DFT results

formula	symmetry	case	functional	result	experiment
Ge1 Ir2 Sb1	Pmc21, orthorhombic	-	GGA-PBEsol	wavenumber of the lowest-lying optical phonon at the Brillouin zone centre (negative if imaginary) 68.98 cm-1; electron-phonon coupling strength λ 0.205; electronic mean free path ℓ at 300 K 13.59 nm	-
Au1 In2 Sn1	Pm, monoclinic	-	GGA-PBEsol	wavenumber of the lowest-lying optical phonon at the Brillouin zone centre (negative if imaginary) 27.16 cm-1	-
Mg1 O2 Zn1	R-3m, rhombohedral	-	SCAN	calculated min. direct gap 3.662 eV	Mg1 O2 Zn1 (alloy, P63mc): band gap 4.5 eV (film)
Zr3TiN2	Amm2	-	GGA-PBEsol	electronic DOS in a window of about ±0.4 eV centered on the Fermi energy 0.541 states/eV per atom; arithmetic mean of the Voigt and Reuss shear moduli 105.0 GPa; VRH Young's modulus 266.6 GPa; highest phonon frequency at q = 0 for the cell used in the calculation 567.8 cm-1; excess enthalpy over a mechanical mixture of Pnnm Zr2N and Pnnm Ti2N 33.79 meV/atom; Poisson's ratio νH in the Hill approximation 0.269	-
stannite-type Cu2HgSnTe4	-	+2.25% biaxial strain in the (001) plane, other dimensions held	LDA	strain energy 9.979 meV/atom; half-trace of the in-plane stress tensor (compression negative) 2.475 GPa	-
Cl4 K3 Rb1	Cmmm, orthorhombic	-	r2SCAN+D4	wavenumber of the lowest-lying optical phonon at the Brillouin zone centre (negative if imaginary) 51.64 cm-1; average electronic part of the relative permittivity 2.259; long-wavelength index of refraction (isotropic average) 1.503	-
Ca1 F4 Pb1	P4/mmm, tetragonal	-	RPA@r2SCAN	excess enthalpy over a mechanical mixture of Fm-3m CaF2 and Fm-3m PbF2 27.52 meV/atom	-
Ag3 K1 Se4 Sn1	P-43m, cubic	-	PBEsol+SOC	stiffness matrix element C11 29.31 GPa; stiffness matrix element C12 23.07 GPa; stiffness matrix element C44 -5.20 GPa	-
Al3 Ge1 Ru4	Im-3m, cubic	-	RPA@r2SCAN	excess enthalpy over a mechanical mixture of Pm-3m RuAl and Pm-3m RuGe -38.10 meV/atom	-
TiSi5C6	P3m1	-	HISS	B0 232 GPa	-
Br1 Cu1 K2	Cmcm, orthorhombic	-	HSE	formation energy per atom -0.78 eV per atom	-
NbRuNiAl	I-4m2	at 6 GPa	r²SCAN	cell volume per atom 13.6 A^3/atom	-
Rb2AuH	R-3m	-	HSE	calculated min. direct gap 2.932 eV	-
GeH (germanium monohydride)	R-3m, rhombohedral	on the lattice of SiH	PBE0	calculated energy gap 3.06 eV	-
Al1 In1 O6 Y2	Cm, monoclinic	-	GGA-PBEsol	wavenumber of the lowest-lying optical phonon at the Brillouin zone centre (negative if imaginary) 87.76 cm-1	-
MgGeAs2	I-42d	-	LDA	formation energy per atom -0.23 eV per atom	-